We ran PBEsol on cubic FeOsRhGe (iron osmium rhodium germanide) (space group F$\bar{4}$3m) and found that its second-order elastic constant C$_{12}$ is 217.0 GPa, its second-order elastic constant C$_{44}$ is 111.1 GPa, its largest atomic spin magnetic moment is 2.985 μB, its Poisson's ratio (Hill) is 0.354, its longitudinal acoustic velocity (polycrystalline average) is 5.219 km s⁻¹ and its polycrystalline transverse sound velocity is 2.484 km s⁻¹.

We ran PBEsol on tetragonal intermetallic TaMo$_{4}$ (space group I4/m) (+1.2% isotropic strain within the (001) plane) and found that its calculated bandgap energy is 0.00 eV.

We ran r²SCAN on monoclinic BaTiTa$_{2}$O$_{8}$ (barium titanium tantalum oxide) (space group C2/m) (remark: doubtful) and found that its directionally averaged hole effective mass (harmonic mean) is 2.589 m_0.

We ran MGGAC on rhombohedral As$_{3}$In$_{7}$Sb$_{4}$ (space group R3m) (remark: doubtful: the gap is so narrow that the bands may be inverted) and found that its directionally averaged hole effective mass (harmonic mean) is 0.145 m_0.

We ran HSE06 on Hf3TaO (space group Pm-3m) and found that its frequency of the lowest Γ-point optical mode (negative values denote imaginary frequencies) is 119.1 cm⁻¹.

We ran r²SCAN on rhombohedral Ba$_{2}$ScBiO$_{6}$ (barium scandium bismuth oxide) (space group R$\bar{3}$) (remark: doubtful) and found that its frequency of the lowest Γ-point optical mode (negative values denote imaginary frequencies) is 34.37 cm⁻¹, its average high-frequency dielectric constant is 4.638 and its long-wavelength index of refraction (isotropic average) is 2.154.

We ran PBEsol on monoclinic ordered CaGa$_{1.5}$Al$_{0.5}$ (space group Cm) and found that its bulk modulus K is 55 GPa.

When rhombohedral Nb$_{2}$AuC (niobium gold carbide) (space group R$\bar{3}$m) (+1.5% isotropic strain within the (10$\bar{1}$0) plane) is calculated with HSE06, the average DOS within approximately ±0.2 eV of the Fermi level is 0.402 states/eV per atom, the average electron speed at the Fermi level is 5.883 10⁵ m/s, the total energy per atom referenced to zero strain is 8.033 meV per atom and the average in-plane normal stress (+ tensile, − compressive) is 5.690 GPa.

When CdZn3Se2Te2 (space group Cm) (+3.6% biaxial strain in the (001) plane, other dimensions held) is calculated with r²SCAN (remark: without LO-TO splitting), the highest-frequency Γ mode without LO–TO splitting is 182 cm⁻¹.

We ran AM05 on monoclinic intermetallic La$_{2}$IrAg (space group P2$_{1}$/m) and found that its average DOS within approximately ±0.4 eV of the Fermi level is 0.727 states/eV per atom.

We ran LDA on Sn2PtSe6 (space group P-31m) (+1.5% biaxial strain in the (0001) plane, other dimensions held) (remark: without LO-TO splitting) and found that its highest-frequency Γ mode without LO–TO splitting is 229 cm⁻¹.

When tetragonal HfV$_{3}$P$_{2}$ (hafnium vanadium phosphide) (space group I4mm) (+1.5% isotropic strain within the (110) plane) is calculated with r²SCAN, the frequency of the lowest Γ-point optical mode (negative values denote imaginary frequencies) is 109.4 cm⁻¹.

We ran PBEsol on Al4PAs2Sb (space group I-42m) (+3% uniaxial strain along [100], other dimensions held) and found that its total energy per atom referenced to zero strain is 6.715 meV per atom and its σ (uniaxial, tension positive) is 3.058 GPa.

When orthorhombic Ba$_{2}$GePbZn$_{2}$ (space group Amm2) is calculated with SevenNet-l3i5 (machine-learned potential), the Γ-point frequency of the computational cell's topmost phonon branch is 166.4 cm⁻¹.

We ran r2SCAN+D3(BJ) on monoclinic ordered GaTe$_{0.25}$Se$_{0.25}$S$_{0.5}$ (space group Cm) and found that its avg. distance from Ga to its 4 NNs is 2.442 Å.

When tetragonal RhSi$_{2}$ (rhodium silicide) (space group I4/mcm) is calculated with r²SCAN, the average DOS within approximately ±0.4 eV of the Fermi level is 0.293 states/eV per atom and the Γ-point frequency of the computational cell's topmost phonon branch is 438.8 cm⁻¹.

When Tl2Te (space group P-3m1) is calculated with r2SCAN-L, the mean atomic volume is 37.3 Å³ per atom. As measured, Tl2Te (C2/c) has a volume of 32.68 Å³/atom (293 K, diffraction).

When BaZnO2 (space group P3121) is calculated with rigid-ion Morse (force field) (remark: without LO-TO splitting), the highest-frequency Γ mode without LO–TO splitting is 715 cm⁻¹.

We ran PBEsol on trigonal IO$_{6}$PtRb (space group P312) (at the lattice parameters of KPtO$_{6}$I) (remark: without LO-TO splitting) and found that its highest-frequency Γ mode without LO–TO splitting is 662 cm⁻¹.

When rhombohedral Li$_{2}$CdSnBr$_{6}$ (lithium cadmium tin bromide) (space group R3) (+0.75% isotropic strain within the (10$\bar{1}$0) plane) is calculated with r²SCAN, the mean atomic volume is 27.9 Å³ per atom.

We ran SevenNet-l3i5 (machine-learned potential) on tetragonal CaBeZn$_{2}$O$_{4}$ (calcium beryllium zinc oxide) (space group I$\bar{4}$2m) and found that its mean atomic volume is 11.3 Å³ per atom.

When rhombohedral S$_{2}$W is calculated with HSE06+D3(BJ), the calculated bandgap energy is 1.57 eV. As measured, it has an optical gap of 2.07 eV (3R).

We ran PBEsol on HgAsP (space group P3m1) and found that its bulk modulus K is 19 GPa.

We ran HSE06 on orthorhombic intermetallic PdAuCuZn (space group Pmmm) and found that its average DOS within approximately ±0.2 eV of the Fermi level is 0.166 states/eV per atom and its average electron speed at the Fermi level is 7.967 10⁵ m/s.